ZrNiAl-type RuScSi(10$\bar{1}$0) surface, slab thickness = 5.9 Å by HISS+SOC => density of states within about 0.2 eV of the Fermi energy 0.451 states/eV per atom
HfIn$_2$Ru$_8$Sc$_5$ (P2/m, no. 10) by r2SCAN meta-GGA => density of states within about 0.4 eV of the Fermi energy 0.754 states/eV per atom, E$_{mix}$ (ref. Hf$_3$Ru$_4$In and Sc$_3$Ru$_4$In, both R$\bar{3}$m) -12.47 meV atom⁻¹
Pd4As (P-421c), (001) surface, 11.3 Å film by r2SCAN meta-GGA => surface formation energy 1.54 J m⁻²
FeLaP$_2$Ru(100) surface (I$\bar{4}$m2, no. 119), slab thickness = 3.9 Å by HSE06 hybrid DFT => net spin moment 0.59 μB per atom
Li2TlAsSe4 (I-42m) by HSE06 hybrid DFT (remark: doubtful) => direction-averaged hole mass m$_h$ (harmonic mean) 0.458 m₀
Co4ZnSi3 (R3), neutral Zn-on-Co antisite (next to 6 Co, 5 Si and 2 Zn), 32-atom cell, from the pure elements by HSE06 hybrid DFT (remark: doubtful: it includes the strain energy of another functional's geometry) => energy of formation 1.54 eV
Pd7Al3 (C2/m), (110) surface, 3.9 Å film by r2SCAN meta-GGA => mean nearest-neighbor separation 2.487 angstrom, slab thickness d between the centres of the outermost atoms 2.860 angstrom, shortest interatomic distance 2.405 angstrom
Sb$_2$Se$_2$Te (R3m, no. 160), rhenium at the antimony position (ReSb) (next to 6 Se), sublattice concentration 1/14 by HLE17 => total spin moment m$_s$ of the cell 2.003 Bohr magnetons, highest spin moment of any atom 1.622 Bohr magnetons
Ca$_2$CuGe$_3$Pt$_4$ (P$\bar{4}$m2, no. 115), neutral copper-on-germanium antisite defect (CuGe) (4-fold site), 30-atom supercell, referenced to the pure elements by MACE-MPA-0 (machine-learned potential) => energy of formation 0.79 eV
bismuth oxyselenide (Bi$_2$O$_2$Se) (I4/mmm, no. 139) by HSE03+SOC => mean atomic volume 18.5 A^3/atom [measured: volume 18.49 Å³/atom (diffraction)]
O$_6$Si$_2$Zr (C2/c, no. 15) by r2SCAN+rVV10 (remark: doubtful) => effective mass of electrons 4.18 m₀
Sc4Ru2GaSn (R-3m), Al substituting for Ga, 1 in 4 by rev-vdW-DF2 => density of states within about 0.4 eV of the Fermi energy 0.521 states/eV per atom
TaWMo2N4 (C2), neutral W-on-Mo antisite (site 1 of 2), 24-atom cell by DFT (PBEsol) => density of states within about 0.4 eV of the Fermi energy 0.498 states/eV per atom
BaIrRhCu (R3m) by r2SCAN meta-GGA => density of states within about 0.2 eV of the Fermi energy 0.637 states/eV per atom, average electron speed at the Fermi level 3.581 10⁵ m/s, spin polarization ratio near the Fermi energy -50.36 %, Voigt–Reuss–Hill shear modulus 33.65 GPa, modulus of elasticity (Hill average) 89.62 GPa, C$_{11}$ 239.5 GPa
MgIn2SnO6 (R3), neutral Mg vacancy, 40-atom cell by PBEsol+SOC => total spin moment m$_s$ of the cell 1.999 Bohr magnetons, highest spin moment of any atom 0.276 Bohr magnetons, maximum on-site orbital magnetic moment (absolute value) 0.002 Bohr magnetons
half-Heusler GePdZr(110) surface, slab thickness = 4.3 Å by HISS => theoretical E$_{gap}$ 0.89 eV